MACE-MPA-0 (machine-learned potential) gives NaLiCu2TiSe4 (P-42m, tetragonal) a max. Γ phonon freq. (computed cell) of 348.6 cm⁻¹.

r²SCAN+rVV10 predicts that a sheet of CaCdI4 (P2/m) (2 layers) has an electron affinity (EA) of 4.01 eV.

GGA-PBE gives the (001) surface of KI (Fm-3m) (14.4 Å film) an E_surf of 0.08 J/m^2. As measured, it has a surface energy of 0.139 J/m² ((001) face, extrapolated to 0 K, cleavage or contact angle).

r²SCAN predicts that a (010) surface slab of PtGe (about 7 Å thick) has an electronic DOS in a window of about ±0.2 eV centered on the Fermi energy of 0.416 states/eV per atom.

PBE+D3(BJ) predicts that the (11-20) surface of Si2CGe (P3m1) (8.7 Å film) has a valence band maximum below the vacuum level of 4.45 eV.

r²SCAN predicts that LiMg14Sn (Amm2, orthorhombic) has a lattice parameter a of 10.22 Å, a lattice parameter b of 6.338 Å and a cell length c of 11.01 Å.

DFT-LDA gives a two-dimensional structure of BiSc2SbSe2Te4 an electron affinity (EA) of 4.93 eV.

GGA-PBEsol gives a W-on-vanadium substitution (W_V) in VFeN2 (P-4m2, tetragonal) (1 in 8) (remark: doubtful) a total spin magnetic moment of the cell of 3.408 μB.

PW91 gives Cu3Al5 (Pmm2, orthorhombic) an electronic DOS in a window of about ±0.4 eV centered on the Fermi energy of 0.330 states/eV per atom.

PET-OMat-S (machine-learned potential) predicts that the (100) surface of TiNbCu2 (P2/m, monoclinic) (9.6 Å film) has an E_surf of 1.96 J/m^2.

r²SCAN gives GaAl2PAs2 (Cm, monoclinic) a lattice parameter a of 13.14 Å, a lattice parameter b of 3.967 Å, a cell length c of 5.601 Å and an interaxial angle β in the conventional cell of 115.2 °.

GGA-PBE gives CoNiSi2 (Pmm2, orthorhombic) an E_f of -0.46 eV/atom.

GGA-PBEsol gives a neutral Ge-on-Al antisite (Ge_Al) in LaAlGe (I41md, tetragonal) (30-atom cell, from the pure elements) (remark: doubtful: it includes the strain energy of another functional's geometry) a formation energy of 0.19 eV.

PBE+D3(BJ) gives a neutral vacant Zr site (Va_Zr) (next to 6 S) in ZrSSe (P-6m2, hexagonal) (24-atom cell) an electronic DOS in a window of about ±0.4 eV centered on the Fermi energy of 0.376 states/eV per atom.

HSE06@PBE gives GaP (R-3m, rhombohedral) a calculated largest eigenvalue gap in the neighborhood of the Fermi level of 1.411 eV and a calculated HOMO-LUMO energy gap ΔEHL of 1.411 eV. When GaP (phase not stated) is measured, the band gap is 2.26 eV (indirect, p-type).

r²SCAN predicts that a neutral Si vacancy (site 1 of 5) in Sn6GeSi5 (P1) (24-atom cell, from the pure elements) (remark: doubtful) has a formation energy of 1.10 eV.

GGA-PBEsol predicts that MgFeF4 (Cmmm) has an average volume per atom of 11.5 A^3/atom.

PBE+D3(BJ) predicts that a neutral vacant In site (Va_In) in ordered In0.25Ga0.75Se (P3m1, trigonal) (32-atom cell, from the pure elements) has a formation energy of 2.98 eV.

GGA-PBEsol gives SnPb2GeSi8 (Cm) an average bond length from Sn to its 4 closest atoms of 2.579 Å and an average bond length from Pb to its 4 closest atoms of 2.618 Å.

GGA-PBEsol gives SrCaNbTiO6 (Pmmm) an average bond length from Ca to its 12 closest atoms of 2.778 Å.

PBE+U predicts that SrCaTi2O6 (Fm-3m) has an average volume per atom of 12.2 A^3/atom.

PBE+D3(BJ) predicts that a two-dimensional structure of ZrSnS2Se2 (Pm, monoclinic) (2 layers) has a ⟨dNN⟩ of 2.590 Å, an out-of-plane distance between the outermost atoms of 9.201 Å and an average layer spacing d_avg of 5.971 Å.

GGA-PBEsol predicts that the (100) surface of TiNiSi2 (Pmn21) (7.6 Å film) has a work function Φ of 4.35 eV.

GGA-PBE gives a Nb-on-Ta substitution (Nb_Ta) in TaTi3Si4 (Pmmm, orthorhombic) (1 in 4) an electronic DOS in a window of about ±0.4 eV centered on the Fermi energy of 0.611 states/eV per atom.

vdW-DF-cx predicts that the (001) surface of MoSi2-type Au2Al (I4/mmm) (13.1 Å film) has a work function Φ of 4.43 eV.

GGA-PBE gives Ni2MnAl (P4/mmm) (remark: doubtful: it includes the strain energy of another functional's geometry) an E_mix (ref. NiAl and NiMn, both Pm-3m) of -25.36 meV/atom.

GGA-PBE predicts that TiSi (Cmmm, orthorhombic) (remark: doubtful: it includes the strain energy of another functional's geometry) has an E_f of -0.52 eV/atom. Measurements on TiSi (Pnma) find a formation enthalpy of -143 kJ/mol (mass spectrometry).

PBE+D3(BJ) predicts that a sheet of 3R-TaS2 (R3m) (1 layer) has an E_f of -1.08 eV/atom.

r²SCANh predicts that ordered Sc0.5Al0.5N (P4/mmm, tetragonal) (remark: doubtful: it includes the strain energy of another functional's geometry) has an E_mix (ref. ScN and AlN, both Fm-3m) of 223.2 meV/atom.

GGA-PBE gives the (10-10) surface of Al2Cu (P-3m1, trigonal) (9.8 Å film) (remark: doubtful: it includes the strain energy of another functional's geometry) an E_surf of 1.09 J/m^2.

r²SCAN+D3(BJ) predicts that MgZn2Te3 (Imm2, orthorhombic) has a calculated minimum direct band gap of 2.200 eV.

GGA-PBEsol predicts that ZnCdIn4S8 (F-43m) has a hole effective mass mh* harmonically averaged over directions of 0.956 m₀ and an E_mix (ref. ZnIn2S4 and CdIn2S4, both Fd-3m) of 6.553 meV/atom.